First-principles data

* MnFeCo₂ (Fm3̄m), (111)-oriented surface: DFT (r2SCAN) surface energy γ 2.8 J/m^2
* Ag₂HfV₂O₈ (P3̄), no spin: r²SCAN+U formation energy per atom -2.2 eV atom⁻¹
* SnSiF (P2): r²SCAN+rVV10 calculated density 4.26 g/cm^3, ΔE vs. competing phases 150 meV per atom, atomization energy per atom 4.32 eV atom⁻¹, density of states at the Fermi level 0.19 per eV per atom
* MnFe2Pd (Immm): DFT (r2SCAN) bulk modulus B_0 153 GPa
* KCuCl3 (Pnma): hybrid DFT (HSE06) HSE06 mean altermagnetic band splitting 0.012 eV
* Ni₂VGe (P6₃/mmc): DFT (r2SCAN) calculated band gap 0.0 eV
* BiRuTaO₇ (P1): r²SCAN+rVV10 calculated density 8.01 g/cm^3, ΔE vs. competing phases 58 meV per atom, atomization energy per atom 5.56 eV atom⁻¹, density of states at the Fermi level 0.11 per eV per atom
* MgPo (F-43m), (211) surface: r²SCAN+rVV10 surface energy γ 0.5 J/m^2
* YPt₅Al₂ (I4/mmm): DFT (r2SCAN) volume per atom 16 Å^3/atom
* NiO (P6₃/mmc): hybrid DFT (HSE06) calculated smallest direct gap 4.58 eV, calculated density 6.79 g/cm^3, ΔE vs. competing phases 28 meV per atom [measured: NiO (R-3m): band gap = 4.0 eV (powder, O K-edge x-ray emission and absorption); NiO (bunsenite, Fm-3m): density = 6.809 g/cm³ (X-ray density)]
* Rb₃NbTe₄ (I4̄3m): r²SCAN+rVV10 volume per atom 42 Å^3/atom
* SnP₂S₇ (C2/c): r²SCAN+rVV10 calculated density 2.77 g/cm^3, ΔE vs. competing phases 19 meV per atom, atomization energy per atom 3.53 eV atom⁻¹
* Mn5Ge (Cmmm): DFT (r2SCAN) G 51 GPa, tensile modulus 123 GPa
* InGeTe (R-3m): r²SCAN+rVV10 G 19 GPa, tensile modulus 46 GPa
* MgAlGeN₃ (Pna2₁): DFT (r2SCAN) calculated density 4.07 g/cm^3, ΔE vs. competing phases 4 meV per atom, atomization energy per atom 4.95 eV atom⁻¹
* Al₂TiO₄ (Fd3̄m): r²SCAN+U (remark: the magnetic order is undecided) maximum local magnetic moment 1.33 μB, volume magnetization μ_0M 0.33 T, energy of the lowest non-ferromagnetic order relative to the ferromagnetic state 0.0 meV per magnetic atom
* IrO3 (Fd-3m), (211) surface: DFT (r2SCAN) vacuum work function 6.8 eV
* Hf₃TaSb₄ (R3): DFT (r2SCAN) volume per atom 21 Å^3/atom
* Gd₂W₂O₉ (P2₁/c): DFT (r2SCAN) volume per atom 12 Å^3/atom
* La₂CoSb₃ (P4/nmm): r²SCAN+rVV10 calculated density 7.04 g/cm^3, ΔE vs. competing phases 80 meV per atom, atomization energy per atom 4.61 eV atom⁻¹, density of states at the Fermi level 0.38 per eV per atom
* Ru3Ge7 (Im-3m), (111) surface: DFT (r2SCAN) vacuum work function 4.6 eV
* Ba2MgIrO6 (Fm-3m): hybrid DFT (HSE06) magnetization M 0.0 μB per atom
* Ti₃NbGe₂ (P6₃/mcm): DFT (r2SCAN) formation energy per atom -0.4 eV atom⁻¹
* AuBO2 (R-3c): DFT (r2SCAN) volume per atom 14 Å^3/atom
* MnFe₆Si (Cmmm): DFT (r2SCAN) calculated density 7.47 g/cm^3, ΔE vs. competing phases 84 meV per atom, atomization energy per atom 4.54 eV atom⁻¹, density of states at the Fermi level 0.53 per eV per atom
* CsTiTe2 (R-3m), (11-23) surface: DFT (r2SCAN) surface energy γ 0.1 J/m^2
* RaRhCuH₆ (P2₁/c): r²SCAN+rVV10 calculated density 6.72 g/cm^3, ΔE vs. competing phases -13 meV per atom, atomization energy per atom 3.22 eV atom⁻¹
* ScZrMn₃Co (P6₃mc): DFT (r2SCAN) G 66 GPa, tensile modulus 162 GPa
* SiI₄ (Pbcn): DFT (r2SCAN) volume per atom 47 Å^3/atom [measured: SiI4 (Pa-3): volume = 42.98 Å³/atom (diffraction)]
* NbV₅AuSn (Pmm2): DFT (r2SCAN) volume per atom 16 Å^3/atom
* GeSe (Pm): optB86b-vdW formation energy per atom -0.2 eV atom⁻¹ [measured: GeSe (Pnma): formation enthalpy = -50.3 kJ/mol (298.15 K)]
* AlSi (Pmma): DFT (r2SCAN) calculated band gap 0.0 eV